First-principles data

A free-standing 2D crystal of WMo2SnTe8 (Pm) (1-layer slab) was studied in PBE+D3(BJ), where its energy of cleavage equals 0.6 J/m^2.
A sheet of Sn4SSe2Te (Pm) (1 layer) was studied in HSE06@PBE, where its ionisation energy equals 4.3 eV.
Within DFT-PBEsol, Sc2O3 (C2/m) is found to have an atomic volume of 12 Å3/atom. When Sc2O3 (Ia-3) is measured, the volume is 11.80 Å³/atom (diffraction).
Within DFT-PBE, MnFeCo2 (P4/mmm) is found to have a magnetic moment of 2.2 Bohr magnetons per atom.